First-principles data

Co$_2$PtMn [Pmmm]
functional: HSE06
net spin moment: 0.00 μ_B/atom

C$_{14}$H$_{24}$N$_2$NiO$_{15}$P$_4$ [C2/c], at p = 2 GPa
functional: rVV10
net spin moment: 0.03 μ_B/atom

U$_4$Te$_3$O$_4$ [I4/mmm]
functional: optPBE-vdW
net spin moment: 0.91 μ_B/atom

SrMnCl4 [P2/m], spins 120° spiral
functional: HSE06
net spin moment: 0.00 μ_B/atom

Sc2Co3Ir3B4 [P6/mmm], +2.25% shear strain between [1-100] and [0001]
functional: r²SCAN
net spin moment: 0.15 μ_B/atom

Mn2Co3Si [P63/mmc]
functional: HSE06
net spin moment: 2.21 μ_B/atom

ScMnPt$_2$ [P4/mmm]
functional: MS1
net spin moment: 0.98 μ_B/atom

UCo$_2$In [Fm$\bar{3}$m]
functional: MS0
remark: doubtful
net spin moment: 0.27 μ_B/atom

Tl$_2$RhF$_6$ [Fm$\bar{3}$m], -3% [110] uniaxial strain, lateral dimensions fixed
functional: r²SCAN
net spin moment: 0.11 μ_B/atom

Tl$_2$LiMnH$_6$ [P$\bar{3}$m1], at p = 4 GPa
functional: GGA-PBEsol
net spin moment: 0.20 μ_B/atom

Mn$_3$CoNi$_4$ [P4/mmm]
functional: GGA-PBEsol
net spin moment: 0.97 μ_B/atom

cubic BaFeO$_3$ [Pm$\bar{3}$m], under uniaxial strain of -1.2% in the [001] direction
functional: TM
net spin moment: 0.70 μ_B/atom
expt.: unstrained BaFeO3 (cubic perovskite, Pm-3m): saturation moment per atom = 0.7 μB (powder, in a saturating field, magnetisation)

GdCr$_2$Ge$_2$ [I4/mmm]
functional: GGA-PBEsol
net spin moment: 1.40 μ_B/atom

YCrFeCoC [Pmmm]
functional: GGA-PBEsol
net spin moment: 0.41 μ_B/atom

Ti2Mn2Co2GaAl [P-4m2]
functional: BLYP
net spin moment: 0.23 μ_B/atom

ErB2C [Pmma, #51]
functional: PBEsol+U
net spin moment: 0.73 μ_B/atom

NbFe$_2$ [Fd$\bar{3}$m]
functional: GGA-PBEsol
net spin moment: 0.55 μ_B/atom

Co$_2$Pt$_2$NiAl$_5$ [Amm2]
functional: r²SCAN
net spin moment: 0.18 μ_B/atom

CsGdO2 [P63/mmc]
functional: TM
net spin moment: 1.75 μ_B/atom

La2FeIr4Pb3 [P-4m2]
functional: HSE06
net spin moment: 0.33 μ_B/atom

Co3IrNi4 [P4/mmm]
functional: r²SCAN
net spin moment: 1.14 μ_B/atom

Fe$_3$Ir$_3$Co$_8$ [Cmmm], under uniaxial strain of -3% in the [010] direction
functional: GGA-PBEsol
net spin moment: 1.35 μ_B/atom

TiRuNi$_3$Co$_3$ [Amm2]
functional: OFR2
net spin moment: 0.77 μ_B/atom

Nb$_2$Mn$_3$Al [Cmmm]
functional: r²SCAN
net spin moment: 0.97 μ_B/atom